DFT results

crystal; space group; system; functional; incompressibility [GPa]; measured
tetragonal ordered Sc0.6In0.4N; I4/mmm; -; SevenNet-0 (machine-learned potential); 192; -
NbAs; I41md; -; LAK; 156; bulk modulus = 180 GPa (tetragonal, high-pressure XRD)
trigonal ordered Cd0.5Hg0.25Zn0.25S; P3m1; P3m1 configuration, 30% heteroatomic pairs; PET-OMAD-S+D3(BJ) (machine-learned potential); 67; -
trigonal BeMg2S2Se; P3m1; -; MACE-MPA-0 (machine-learned potential); 55; -
rhombohedral GaB4N3P2; R3m; -; PET-OMAD-S (machine-learned potential); 206; -
tetragonal VZn2Al; P4/mmm; -; PET-MAD-S 1.6 (machine-learned potential); 120; -
cubic ZnWO4; F-43m; lattice parameters set to ZnTeO4 values; MACE-MPA-0+D3(BJ) (machine-learned potential); 53; unstrained ZnWO4 (wolframite, P2/c): bulk modulus = 145 GPa
rhombohedral In5PNSb3; R3m; -; PET-MAD-S 1.6 (machine-learned potential); 51; -
rhombohedral IrNiSi4; R-3m; -; MACE-MPA-0 (machine-learned potential); 169; -
CaZnO2; R3m; -; MACE-MPA-0 (machine-learned potential); 88; -
tetragonal ordered Ga0.2Sc0.8N; I4/m; -; PET-MAD-S 1.6 (machine-learned potential); 198; -
cubic TiC; -; -; LDA; 291; bulk modulus = 242 GPa (cubic, polycrystal, 293 K)